* hexagonal Hf$_{5}$Ga$_{3}$ (space group P6$_{3}$/mcm): r²SCAN average volume per atom 19 Å^3/atom [measured: volume 19.48 Å³/atom (diffraction)]
* triclinic Ag$_{8}$In$_{8}$SbTe$_{7}$S$_{7}$I (space group P1): HSEsol calculated min. direct gap 0.95 eV, density ρ 5.67 g/cc, ΔE vs. competing phases 56 meV/atom
* trigonal Pt$_{8}$Zn (space group P$\bar{3}$m1): r²SCAN compression modulus 258 GPa
* W3Al (space group P4/nmm), (001) surface: r²SCAN specific surface energy 1.4 J m-2
* triclinic Na$_{3}$ScCl$_{6}$ (space group P1): r2SCAN+rVV10 compression modulus 23 GPa
* rhombohedral Bi$_{7}$Ge$_{6}$SbO$_{24}$ (space group R3): r²SCAN self-trapping energy of the hole polaron 0.80 eV, depth of the hole polaron level 1.75 eV
* rhombohedral LiV$_{6}$O$_{7}$ (space group R$\bar{3}$m): r²SCAN net magnetization 0.0 μ_B/atom
* orthorhombic Ba$_{2}$CeO$_{4}$ (space group Pbam), (111) facet: r²SCAN specific surface energy 0.7 J m-2